Simulation summary

r2SCAN meta-GGA run on In3GaAs2Sb2 [Pmm2] finished: cell volume per atom = 30 Å³/atom
MACE-MPA-0 (machine-learned potential) run on Cr2SbTe6 [P-31m] (remark: not the ground state; without LO-TO splitting) finished: top zone-centre optical mode = 190 cm^-1
r2SCAN meta-GGA run on Mo2SeTe3 [#12], isolated sheet, 1 layer (remark: doubtful) finished: E_vac − E_VBM = 5.0 eV
HSE06 hybrid DFT run on NbSn2 [#139] finished: theoretical band-gap energy = 0.0 eV [expt.: NbSn2 (Fddd): band gap 0 eV (a metal, no gap)]
HSE06+D3 run on As2SSe2 [#166], isolated sheet, 2 layers finished: average nearest-neighbor distance ⟨d_NN⟩ = 2.601 Å, separation of the outermost nuclei along the surface normal = 15.45 Å, avg. interlayer spacing = 9.270 Å
DFT-LDA run on Sc2Se3 [C2/c], neutral Sc vacancy (site 1 of 2), 30-atom cell, Se-rich (remark: doubtful: it includes the strain energy of another functional's geometry) finished: energy of formation = 2.7 eV
vdW-DF2 run on BaVAs2O8(100) surface [#12], 4.1 Å film finished: theoretical band-gap energy = 0.0 eV
r2SCAN meta-GGA run on NbPd2Al [#123], Ge_Al center, 1 in 8 (remark: doubtful: the average over energy may be far from the value at the Fermi level itself, and can even change the other way) finished: D(E) averaged from about 0.4 eV below to about 0.4 eV above E_F = 0.596 states/eV per atom
HSE06 hybrid DFT run on Ru2CoAl3(100) surface [#129], 8.3 Å film finished: D(E) averaged from about 0.2 eV below to about 0.2 eV above E_F = 0.352 states/eV per atom
N12 run on Ti10VSb5 [#5] finished: D(E) averaged from about 0.4 eV below to about 0.4 eV above E_F = 1.105 states/eV per atom
PET-OMat-S (machine-learned potential) run on InGa6P7 [#44], neutral V_Ga center (site 3 of 3), 28-atom cell, from the pure elements finished: energy of formation = 4.1 eV
BEEF-vdW run on Sr2CaNi7B2 [#12], Pt_Ni center (6-fold site), 1 in 21 (remark: doubtful: it includes the strain energy of another functional's geometry) finished: substitution energy = -1.6 eV
PBEsol+DMFT run on W2IrRh, (110) surface slab, about 8 Å thick, with Co for the outermost Rh finished: theoretical band-gap energy = 0.0 eV
r2SCAN meta-GGA run on NbTa3C2 [C2/m] finished: unit-cell parameter a = 9.906 Å, cell length b = 6.240 Å, unit-cell parameter c = 7.325 Å, density = 13.13 g cm⁻³, average nearest-neighbor distance ⟨d_NN⟩ = 2.192 Å, β angle of the conventional unit cell = 132.5 °
DFT (PBEsol) run on Cs2SrGe2Se4 [#12] finished: reciprocal of the direction-averaged inverse hole effective mass = 0.498 m_0
DFT (PBEsol) run on PtNi3O6 [R3], neutral O vacancy (site 2 of 2), 40-atom cell, from the pure elements finished: energy of formation = 2.4 eV
r2SCAN meta-GGA run on Ga2PSb [#31] finished: bulk elastic modulus = 67 GPa
mBEEF run on Cd2Sn3ZnO6 [#8], neutral Zn_i center, 24-atom cell, from the pure elements (remark: doubtful: it includes the strain energy of another functional's geometry) finished: energy of formation = 1.4 eV
HSE06 hybrid DFT run on RbEuAsS3 [#14], Na_Rb center, 1 in 4 finished: theoretical widest band gap in the vicinity of the Fermi level = 2.328 eV, theoretical E_gap (HOMO-LUMO) = 2.328 eV, net magnetic moment of the simulation cell (spin only) = 28 μB, maximum atom-resolved spin moment = 6.944 μB [expt.: undoped RbEuAsS3 (P21/c): band gap 2.0 eV]
DFT (PBEsol) run on CaLa4Zn5(110) surface [#123], 5.2 Å film finished: surface formation energy = 0.9 J/m^2
DFT (PBEsol) run on NbVB(100) surface [#139], 6.6 Å film finished: D(E) averaged from about 0.2 eV below to about 0.2 eV above E_F = 0.856 states/eV per atom
PET-OMAD-S (machine-learned potential) run on SnPtS3Se [#12], neutral S_Se center, 48-atom cell, from the pure elements finished: energy of formation = 0.0 eV
r2SCAN meta-GGA run on NiGaAlO4 [#74], neutral Ga_Ni center, 28-atom cell (remark: not the ground state) finished: average outward movement of the atoms coordinating the defect site = -0.062 Å, largest atomic shift in the host crystal = 0.068 Å
HISS run on HfTiPt2Se8 [#5], isolated sheet, 2 layers (remark: doubtful: the k-points may have missed a band edge, or a crossing of bands) finished: theoretical band-gap energy = 1.5 eV
r2SCAN meta-GGA run on Ti6MnP2 [#157], substitutional vanadium impurity at the Ti site (12-fold site), 1 in 18 finished: unit-cell parameter a = 6.787 Å, unit-cell parameter c = 3.298 Å, doped-site bond distance d_avg, averaged over the 12 nearest neighbours = 2.746 Å, per-atom volume change ΔV/V_0 = -0.786 %
r2SCAN meta-GGA run on RhGaO4(110) surface [#109], 11.2 Å film finished: vacuum work function = 7.4 eV
PET-OMat-S (machine-learned potential) run on Ag4Al3GaTe8 [#8] finished: transverse acoustic velocity v_T in polycrystalline form = 1.583 km/s, θ_D^el = 166.8 K
r2SCAN meta-GGA run on Nb14WRh [#65], neutral C_i center, 32-atom cell finished: D(E) averaged from about 0.4 eV below to about 0.4 eV above E_F = 0.902 states/eV per atom
HSE06 hybrid DFT run on Hf8C2N3 [#12] finished: D(E) averaged from about 0.4 eV below to about 0.4 eV above E_F = 0.317 states/eV per atom
PET-MAD-S 1.6 (machine-learned potential) run on Y8RuIrSe6 [#71] finished: cell volume per atom = 25 Å³/atom
MGGAC run on LaRh6Sn4 [#187], Pt_Rh center (12-fold site), 1 in 18 finished: D(E) averaged from about 0.4 eV below to about 0.4 eV above E_F = 0.454 states/eV per atom
DFT (PBEsol) run on Mg4ZnGa [P4/mmm], (110) surface, 4.6 Å film finished: vacuum work function = 3.6 eV